PET-OMAD-S (machine-learned potential) gives monoclinic In₄Ga₂Sb₃As₃ (Cm, #8) a bulk elastic modulus of 49 GPa. PET-OMat-S (machine-learned potential) gives orthorhombic HNiS₂ (Cmcm, #63) a bulk elastic modulus of 75 GPa. GGA-PBE gives cubic titanium nitride (TiN) (Fm3̄m, #225) (constrained to the TiC lattice) a bulk elastic modulus of 214 GPa. In experiments on unstrained TiN (Fm-3m), the bulk modulus is 277 GPa. MACE-MPA-0 (machine-learned potential) gives CaB6 (Pm-3m) (on the lattice of YB6) a bulk elastic modulus of 158 GPa. In experiments on unstrained CaB6 (Pm-3m), the bulk modulus is 170 GPa (powder, synchrotron XRD in a diamond anvil cell at room temperature). PET-MAD-S 1.6 (machine-learned potential) gives Y2InN3 (Immm) a bulk elastic modulus of 170 GPa. SevenNet-0 (machine-learned potential) gives orthorhombic ordered TaGe₀.₅Si₁.₅ (Amm2, #38) a bulk elastic modulus of 164 GPa. PET-OMat-S (machine-learned potential) gives Ga2Al2N3P (Pm) a bulk elastic modulus of 134 GPa. PET-OMAD-S (machine-learned potential) gives monoclinic ordered Ta₀.₃₇₅Nb₀.₆₂₅N (Pm, #6) a bulk elastic modulus of 302 GPa.